Crystal	Space group	Case	Functional	Remark	Result	experimental value
NaGeI3	Pm-3m	-	HSE06@PBE	-	calculated electronic band gap 0.61 eV	-
hexagonal VSSe	P-6m2	FM ordering	vdW-DF-cx	-	D(E) averaged from about 0.2 eV below to about 0.2 eV above E_F 0.583 states/eV per atom; degree of spin polarisation around E_F -22.21 %; maximum local spin moment 0.729 μ_B	-
K2VF5	C2/m	-	PBE+U	-	maximum local spin moment 1.890 μ_B	-
Si2GeO6	C222	-	DFT-PBE	-	m_e* 0.54 m₀	-
rhombohedral PdAu intermetallic	R-3m	-0.5% isotropic strain within the (10-10) plane	DFT-PBEsol	-	D(E) averaged from about 0.2 eV below to about 0.2 eV above E_F 0.650 states/eV per atom; mean Fermi velocity ⟨v_F⟩ 5.131 10⁵ m/s; energy difference ΔE with respect to the unstrained lattice 0.654 meV/atom; average in-plane stress (σ_xx + σ_yy)/2 (tensile > 0) -1.242 GPa	-
monoclinic Ge2Sb2Te5	Cm	uniaxial strain ε = +3% along [001]	PET-MAD-S 1.6 (machine-learned potential)	-	mean atomic volume 32.5 Å³ per atom	-
PbMgSSe	P3m1	-	DFT-PBEsol	-	m_e* 0.72 m₀	-
NaIn3	Pm-3m	-	MACE-MPA-0 (machine-learned potential)	-	longitudinal acoustic velocity (polycrystalline average) 2.571 km s⁻¹; polycrystalline transverse sound velocity 1.257 km s⁻¹; θ_D from the mean sound velocity 141.5 K	-
La2O3	P-3m1	-2.4% biaxial strain in the (10-10) plane	PET-MAD-S 1.6 (machine-learned potential)	-	mean atomic volume 16.0 Å³ per atom	unstrained La2O3 (Ia-3): volume = 18.62 Å³/atom (diffraction)
rhombohedral ordered CsPbBr1.5Cl1.5	R-3m	-	HSE06@PBE	-	calculated electronic band gap 2.25 eV	CsPbBr1.5Cl1.5 (alloy, Pnma): band gap = 2.72 eV
Ta2Nb2CN3	P-6m2	+0.8% biaxial strain in the (0001) plane	SevenNet-l3i5 (machine-learned potential)	-	energy difference ΔE with respect to the unstrained lattice 1.415 meV/atom; average in-plane stress (σ_xx + σ_yy)/2 (tensile > 0) 2.404 GPa	-
indium selenide (InSe)	-	two-dimensional (2D) nanosheet, under an in-plane biaxial strain of -0.75%	PW91	-	m_e* 0.18 m₀	-
rock-salt SrS	Fm-3m	-	DFT-PBE	without LO-TO splitting	top zone-centre optical mode 173 cm-1	zone-centre TO phonon = 194 cm⁻¹ (NaCl type)
rhombohedral EuPt5Bi intermetallic	R-3	-	PBE+U	-	a-axis length 5.493 Å; unit-cell edge length c 31.76 Å	-
matlockite-type SrFCl	P4/nmm	-	HSE06@PBE	-	calculated electronic band gap 7.34 eV	-
tetragonal TiTaRu2 intermetallic	P4/mmm	fixed TiWRu2 cell	PET-OMat-S (machine-learned potential)	without LO-TO splitting	top zone-centre optical mode 285 cm-1	-